{"formula": "MgCdBe2Te4", "sg": "I-4, tetragonal", "xc": "r2SCAN meta-GGA", "volume [Å3/atom]": 27.9}
{"formula": "Ba3Sn2O5(OH)4", "sg": "C2/m, monoclinic", "xc": "r2SCAN+rVV10", "modulus of rigidity (G) [GPa]": 60, "modulus of elasticity in tension [GPa]": 151}
{"formula": "Cd2SnSe4", "sg": "I-4, tetragonal", "xc": "HSE06 hybrid DFT", "theoretical E_g (direct) [eV]": 1.66}
{"formula": "Li2CoO3", "sg": "Cmc21, orthorhombic", "xc": "r2SCAN+U", "theoretical E_g (direct) [eV]": 1.71}
{"formula": "CsFe2F6", "sg": "Imma, orthorhombic", "xc": "r2SCAN+rVV10", "largest atomic magnetic moment [μB]": 3.76, "saturation magnetization [T]": 0.00, "absolute DOS spin polarization at E_F [%]": 0.0, "energy of the lowest non-ferromagnetic order relative to the ferromagnetic state [meV per magnetic atom]": -55}
{"formula": "CsCr2F6", "sg": "C2/m, monoclinic", "xc": "PBE+U", "mass density [g/cc]": 3.81}
{"formula": "SmRh6InB2", "sg": "Fm-3m, cubic", "xc": "r2SCAN+U", "E(trivalent) − E(divalent) [eV per ion]": -2.10, "volume contraction on going from the divalent to the trivalent state [%]": 1.0}
{"formula": "Ti3Pd3GeP2", "sg": "P-62m, hexagonal", "xc": "r2SCAN meta-GGA", "modulus of rigidity (G) [GPa]": 78, "modulus of elasticity in tension [GPa]": 203}
{"formula": "Zr2Ni", "sg": "Fddd, orthorhombic", "xc": "DFT (PBE)", "formation energy per atom [eV/atom]": -0.33, "expt.": "Zr2Ni (I4/mcm): formation enthalpy = -93.61 kJ/mol, or -0.3234 eV/atom (298 K, direct synthesis calorimetry)"}
{"formula": "ZrTi2S6", "sg": "P21/m", "xc": "r2SCAN+rVV10", "mass density [g/cc]": 3.42, "E_compound − E_competing phases [meV atom⁻¹]": 15, "cohesive energy per atom [eV/atom]": 5.40}
{"formula": "pyrochlore Lu2Hf2O7", "sg": "Fd-3m, cubic", "xc": "HSE06 hybrid DFT", "theoretical band gap [eV]": 4.29}
{"formula": "ScHf2Cl7", "sg": "P312, trigonal", "xc": "r2SCAN+rVV10", "mass density [g/cc]": 4.52, "E_compound − E_competing phases [meV atom⁻¹]": 22, "cohesive energy per atom [eV/atom]": 4.79}
{"formula": "EuGaGe", "sg": "P-3m1, trigonal", "xc": "r2SCAN meta-GGA", "largest atomic magnetic moment [μB]": 6.80, "saturation magnetization [T]": 0.00, "absolute DOS spin polarization at E_F [%]": 0.0, "energy of the lowest non-ferromagnetic order relative to the ferromagnetic state [meV per magnetic atom]": -12}
{"formula": "Tl2Ag2SiS4", "sg": "Fddd, orthorhombic", "xc": "r2SCAN+rVV10", "formation energy per atom [eV/atom]": -0.51}
{"formula": "SrOs2Ga2B", "sg": "P4/mmm, tetragonal", "xc": "r2SCAN meta-GGA", "formation energy per atom [eV/atom]": -0.38}
{"formula": "MoMn3B4", "sg": "Pmn21, orthorhombic", "xc": "r2SCAN meta-GGA", "mass density [g/cc]": 6.94, "E_compound − E_competing phases [meV atom⁻¹]": 56, "cohesive energy per atom [eV/atom]": 5.44, "DOS(E_F) [per eV per atom]": 0.24}